compound & space group & method & theoretical electronic band gap [eV] & experiment \\
\hline
Hg3Te2Cl2 & I213 & HSE06 hybrid DFT & 2.8 & band gap = 2.63 eV (295 K, absorption edge) \\
Sr2H2IBr & P4/nmm & DD-r2SCANH with spin-orbit coupling & 5.3 & - \\
In4Ge5Se4Br2 & R-3m & r2SCAN+rVV10 & 0.8 & - \\
AlPtMg & F-43m & r2SCAN meta-GGA & 0.0 & - \\